KMn2Zn2As3 (P4mm, #99) | DFT-HSE06 | ΔEf: -0.49 eV atom⁻¹
LiYbSb (P-62m, #189) | DFT-r2SCAN | ΔEf: -1.06 eV atom⁻¹
CrPt6Ga (Fm-3m, #225) | DFT-PBE | ΔEf: -0.33 eV atom⁻¹
SrGdVO4 (I4mm, #107) | DFT-r2SCAN | ΔEf: -3.16 eV atom⁻¹
Cd2Cr3RhSe8 (C2/c) | DFT-r2SCAN | ΔEf: -0.77 eV atom⁻¹
LiMnPd2O4 (Cccm, #66) | DFT-HSE06 | ΔEf: -1.26 eV atom⁻¹
Sr2YbRuO6 (P21/c) | DFT-r2SCAN | ΔEf: -2.64 eV atom⁻¹
B33 HfPt (Cmcm, #63) | DFT-r2SCAN | ΔEf: -1.22 eV atom⁻¹; vs experiment: formation enthalpy -226 kJ/mol (experimental value quoted from Gachon et al.)